{"compound": "Cs2CdF4", "space_group": "I4/mmm, No. 139", "method": "r2SCAN", "net magnetic moment μ [Bohr magnetons per atom]": 0.00}
{"compound": "Li5Mn2N4", "space_group": "P-42m, No. 111", "method": "r2SCAN", "net magnetic moment μ [Bohr magnetons per atom]": 0.00}
{"compound": "KLaTe2", "space_group": "R-3m, No. 166", "method": "HSE06", "net magnetic moment μ [Bohr magnetons per atom]": 0.00}
{"compound": "Ge2As2Te5", "space_group": "Cm", "method": "r2SCAN+rVV10", "net magnetic moment μ [Bohr magnetons per atom]": 0.00}
{"compound": "Ba4HfSb2Se2S", "space_group": "R3m, No. 160", "method": "HSE06", "net magnetic moment μ [Bohr magnetons per atom]": 0.00}
{"compound": "Fe2NiAl", "space_group": "P42/mmc", "method": "r2SCAN", "net magnetic moment μ [Bohr magnetons per atom]": 1.37, "expt.": "Fe2NiAl (inverse Heusler, Hg2CuTi type, F-43m): saturation moment per atom = 1.115 μB (SQUID magnetometry)"}
{"compound": "N-phase sodium metaniobate", "method": "r2SCAN", "net magnetic moment μ [Bohr magnetons per atom]": 0.00}
{"compound": "NaLiCr2S4", "space_group": "Imma, No. 74", "method": "PBE", "net magnetic moment μ [Bohr magnetons per atom]": 0.75}
{"compound": "BaLuScO4", "space_group": "Cmcm, No. 63", "method": "r2SCAN", "net magnetic moment μ [Bohr magnetons per atom]": 0.00}
{"compound": "BaSiOTe2", "space_group": "P2_12_12_1, No. 19", "method": "HSE06+D3", "net magnetic moment μ [Bohr magnetons per atom]": 0.00}
{"compound": "Cs2BiGaF6", "space_group": "C2/m", "method": "r2SCAN", "net magnetic moment μ [Bohr magnetons per atom]": 0.00}
{"compound": "TaNi3Ga2", "space_group": "P-3m1", "method": "r2SCAN", "net magnetic moment μ [Bohr magnetons per atom]": 0.00}